With SCAN, we obtain for zincblende aluminum arsenide [F4̄3m] (remark: without LO-TO splitting) a top optical phonon of 361 cm⁻¹. Experiment gives it a highest zone-centre phonon of 363 cm⁻¹ (zinc blende, Raman).
With BLYP, we obtain for delafossite LaCuO₂ (remark: without LO-TO splitting) a top optical phonon of 604 cm⁻¹. Experimentally, it has a highest zone-centre phonon of 652 cm⁻¹ (3-layer polytype, powder, Raman).
With LAK, we obtain for cubic boron arsenide (remark: without LO-TO splitting) a top optical phonon of 701 cm⁻¹. Experimentally, it has a highest zone-centre phonon of 698 cm⁻¹ (zinc blende, single crystal, 294 K, Raman spectroscopy).
Calculations on spinel ZnFe2O4 [Fd-3m] with rVV10 (remark: without LO-TO splitting) yield a top optical phonon of 670 cm⁻¹. As measured, it has a highest zone-centre phonon of 647 cm⁻¹ (spinel, 300 K, Raman spectroscopy).
With BEEF-vdW, we obtain for rocksalt niobium carbide (remark: without LO-TO splitting) a top optical phonon of 514 cm⁻¹. In experiments on it, the zone-centre TO phonon is 17 THz (zone-centre optical mode, TO and LO not distinguished).
With r2SCAN+rVV10, we obtain for monoclinic potassium lutetium tungstate [C2/c] (remark: without LO-TO splitting) a top optical phonon of 943 cm⁻¹.
With PBE+D3, we obtain for pyrochlore lanthanum hafnate (remark: without LO-TO splitting) a top optical phonon of 742 cm⁻¹. Experimentally, it has a highest zone-centre phonon of 755 cm⁻¹ (pyrochlore, powder, highest Raman-active mode, F2g, Raman spectroscopy).
Calculations on rocksalt calcium oxide [Fm3̄m] with optB88-vdW (remark: without LO-TO splitting) yield a top optical phonon of 279 cm⁻¹. In experiments on it, the highest zone-centre phonon is 295 cm⁻¹ (infrared dielectric response).
Calculations on magnesium aluminate spinel with BEEF-vdW (remark: without LO-TO splitting) yield a top optical phonon of 738 cm⁻¹. Measurements on it find a highest zone-centre phonon of 768 cm⁻¹ (cubic spinel, single crystal, confocal Raman).
With r2SCAN+rVV10, we obtain for orthorhombic antimony trisulfide (remark: without LO-TO splitting) a top optical phonon of 344 cm⁻¹.
With r2SCANh, we obtain for rock-salt PbTe [Fm-3m] (remark: negative for an imaginary frequency, though too near zero to be told from a real one; without LO-TO splitting) a top optical phonon of -15 cm⁻¹. In the lab, it shows a highest zone-centre phonon of 18 cm⁻¹ (rock salt, 5 K, optical spectroscopy).
With BEEF-vdW, we obtain for Ta₂AlC MAX phase [P6₃/mmc] (remark: without LO-TO splitting) a top optical phonon of 658 cm⁻¹.
With r2SCAN, harmonic, we obtain for wurtzite beryllium oxide (remark: without LO-TO splitting) a top optical phonon of 897 cm⁻¹. When it is measured, the highest zone-centre phonon is 1097 cm⁻¹ (bromellite, Raman).
With vdW-DF2, we obtain for rhombohedral Sc₃CrO₆ [R3̄] (remark: without LO-TO splitting) a top optical phonon of 647 cm⁻¹.
With r2SCAN+rVV10, we obtain for monoclinic potassium lead chloride [P2₁/c] (remark: it relaxed far from the starting structure; without LO-TO splitting) a top optical phonon of 221 cm⁻¹.
With r2SCAN0, we obtain for rhombohedral Sn₄As₃ [R3̄m] (remark: without LO-TO splitting) a top optical phonon of 184 cm⁻¹. Experimentally, Sn4As3 (R3m) has a highest zone-centre phonon of 178 cm⁻¹ (single crystal, polarized Raman).
With rVV10, we obtain for K2SO4 [Pnma] (remark: without LO-TO splitting) a top optical phonon of 1087 cm⁻¹. Experiment gives it a highest zone-centre phonon of 1146 cm⁻¹ (powder, Raman).
Calculations on rhombohedral bismuth telluride with revPBE+D3 (remark: without LO-TO splitting) yield a top optical phonon of 145 cm⁻¹. Experimentally, it has a highest zone-centre phonon of 132.1 cm⁻¹ (Raman).
With r2SCAN+D3, we obtain for tarapacaite (potassium chromate) (remark: without LO-TO splitting) a top optical phonon of 982 cm⁻¹.
With PET-OMAD, harmonic, on a structure that the potential relaxed and DFT didn't, we obtain for Mg3Al2Si3O12 [Ia-3d] (remark: without LO-TO splitting) a top optical phonon of 1030 cm⁻¹.
Calculations on monoclinic CuO [C2/c] with PBEsol, harmonic, on the crystal relaxed again in that (remark: without LO-TO splitting) yield a top optical phonon of 539 cm⁻¹. As measured, it has a highest zone-centre phonon of 625 cm⁻¹ (monoclinic (tenorite), powder, 300 K, Raman spectroscopy).
With vdW-DF2, we obtain for cesium tin(IV) iodide double perovskite (remark: without LO-TO splitting) a top optical phonon of 126 cm⁻¹.
With LAK, we obtain for ZnTe [F-43m] (remark: without LO-TO splitting) a top optical phonon of 171 cm⁻¹. Experiment gives it a highest zone-centre phonon of 176.8 cm⁻¹ (inelastic neutron scattering at room temperature).
Calculations on titanium aluminum carbide 312 MAX phase with vdW-DF2 (remark: without LO-TO splitting) yield a top optical phonon of 616 cm⁻¹. Experimentally, it has a highest zone-centre phonon of 658 cm⁻¹ (Raman scattering).